Calculated properties

crystal & symmetry & case & method & volume per atom [Å³ per atom] & experiment \\
\hline
Ta2Pt2AlIn & P-4m2 & - & HSE06 & 19.1 & - \\
VNi7Ge2 & I4/mmm & at 6 GPa & AM05 & 11.8 & - \\
tetragonal Cu$_{2}$HgSnS$_{4}$ & I$\bar{4}$2m, no. 121 & ε$_{biax}$ = -1% in the (001) plane & PET-OMat-S (machine-learned potential) & 21.7 & - \\
Cu8Al & I4/mmm & - & LDA & 11.3 & - \\
tetragonal USbAs & P4/nmm, no. 129 & - & PBEsol & 23.1 & volume = 24.32 Å³/atom (diffraction) \\
KErO2 & R-3m & -0.8% uniaxial strain along [0001] & PET-OMat-S (machine-learned potential) & 15.9 & unstrained KErO2 (R-3m): volume = 15.78 Å³/atom (diffraction) \\
monoclinic Zr$_{2}$I$_{4}$BrCl & Pm, no. 6 & at 1.5 GPa & rev-vdW-DF2 & 32.3 & - \\
Ag5Cu3 & P4/mmm & - & r²SCAN & 15.1 & - \\